Computed values

trigonal selenium (Se) [P3_121, trigonal]; PBE+D3(BJ) (remark: without LO-TO splitting); highest phonon wavenumber at q = 0 (without LO–TO splitting): 203 cm-1; vs observed: highest zone-centre phonon 237 cm⁻¹ (Raman-active A1 mode)
orthorhombic Ga4PAs3 [Amm2, orthorhombic], +1.5% biaxial strain in the (001) plane; PET-OMat-S (machine-learned potential); atomic volume: 23 Å3/atom